r²SCAN run on Ag₄Au₂InSn [P3m1, No. 156], (1+1) SL finished: volume = 19 Å³/atom
MACE-MPA-0 (machine-learned potential) run on CrRu₂ZnGa [Pmmn, No. 59], (2+2) SL finished: volume = 14 Å³/atom
PBEsol run on Mo₂SiP [P2₁/c, No. 14], (2+2) SL finished: volume = 14 Å³/atom
PET-OMat-S (machine-learned potential) run on TaMnFe [Imma, No. 74] finished: volume = 13 Å³/atom
r²SCAN run on ordered Sr₃Sn₀.₅Si₀.₅O [P4/mmm, No. 123], (1+1) SL finished: volume = 26 Å³/atom
r2SCAN+D3(BJ) run on GeSe2 [P21/c] finished: volume = 28 Å³/atom
PET-OMat-S (machine-learned potential) run on CdTe [P63/mmc] finished: volume = 29 Å³/atom [expt.: CdTe (F-43m): volume = 34.01 Å³/atom (diffraction)]
PBEsol run on LaYPt4Ga4 [P4mm], 1 + 1 superlattice finished: volume = 18 Å³/atom
r²SCAN run on ordered RuPSe₀.₅S₀.₅ [Pc, No. 7], (2+2) SL finished: volume = 16 Å³/atom
PBEsol run on dichromium phosphide [Fm-3m, No. 225] finished: volume = 13 Å³/atom [expt.: Cr2P (Imm2): volume = 12.10 Å³/atom (diffraction)]
HSE06 run on MnAlB [C2/m, No. 12] finished: volume = 10 Å³/atom
MACE-MPA-0+D3(BJ) (machine-learned potential) run on CsGdSe₂ [R-3m, No. 166] finished: volume = 33 Å³/atom